Calculated properties

We ran TPSS on SnPb₂CaTe₄ in #123 (+1.2% equibiaxial strain in (001)) and found that its energy relative to the unstrained cell is 3.043 meV/atom and its mean in-plane stress, positive in tension is 1.274 GPa.
We ran TM on Ag₃CuTi₂ in #187 ((11-20) biaxial strain, ε∥ = +1.5%, ε⊥ = 0) and found that its density of states within about 0.2 eV of the Fermi level is 0.785 states/eV per atom, its energy relative to the unstrained cell is 5.804 meV/atom and its mean in-plane stress, positive in tension is 4.309 GPa.
We ran DFT-PBEsol on Al₂La₆O in #225 (uniaxial strain ε = +0.75% along [110]) (remark: without LO-TO splitting) and found that its highest zone-center phonon frequency is 281 cm-1.
When KCs₃Te₂ in #115 is calculated with DFT-PBEsol, the elastic Debye temperature is 98.06 K.
When Sn₂Nb in #139 is calculated with DFT-HSE06, the density of states within about 0.2 eV of the Fermi level is 0.324 states/eV per atom and the mean Fermi velocity is 6.834 10⁵ m/s.
When TiHfCSb in #187 is calculated with PET-OMat-S (machine-learned potential) (remark: without LO-TO splitting), the highest zone-center phonon frequency is 560 cm-1.
We ran GW (G0W0 from PBE) on bismuth thiobromide (BiSBr) in #11 (+1.6% equibiaxial strain in (100)) and found that its calculated band gap is 2.23 eV. Experimentally, unstrained BiSBr (Pnma) has a band gap of 1.95 eV (experimental value quoted from Springer Materials).
When AlIrBe₄ in #216 is calculated with DFT (LDA), the hole mass (harmonic mean over directions) is 0.301 m_e.
When SnGdS in #129 is calculated with DFT-r2SCAN, the formation energy is -1.22 eV/atom.
We ran DFT (LDA) on HgCd₂O₃ in #166 and found that its calculated band gap is 0.00 eV.
We ran r2SCAN+D3(BJ) on 3R-tungsten(IV) sulfide (uniaxial strain ε = +0.5% along [11-20]) and found that its lattice constant a is 3.172 Å, its lattice constant c is 18.54 Å, its density is 7.623 g/cm³, its mean distance to the nearest neighbour is 2.404 Å, its shortest distance from W to its first shell of neighbours is 2.403 Å and its longest distance from W to its first shell of neighbours is 2.408 Å. As measured, unstrained WS2 (3R, R3m) has a density of 7.73 g/cm³. As measured, unstrained WS2 (rhombohedral, R3m) has a = 3.162, c = 18.5 Å.
We ran DFT-HSE06 on Ni₂Co₂Cu in #12 (remark: doubtful: the cell isn't fully relaxed) and found that its net magnetic moment is 1.13 μB/atom.
When NiSrSiN in #129 is calculated with r2SCAN+rVV10, the formation energy is -0.94 eV/atom.
We ran PET-OMat-S+D3(BJ) (machine-learned potential) on Zn₃Cd₄S₅Te₂ in #160 ((0001) biaxial strain, ε∥ = +1%, ε⊥ = 0) and found that its lowest optical phonon at the zone centre (negative if imaginary) is 16.97 cm⁻¹.
When SbSBr in C2/m is calculated with PBEsol+D3(BJ), the volume is 24.3 Å³/atom. In experiments on SbSBr (Pnma), the volume is 26.18 Å³/atom (diffraction).
We ran DFT (LDA) on MgRb₂CsBr₅ in #71 (+1.5% equibiaxial strain in (100)) and found that its volume is 35.3 Å³/atom.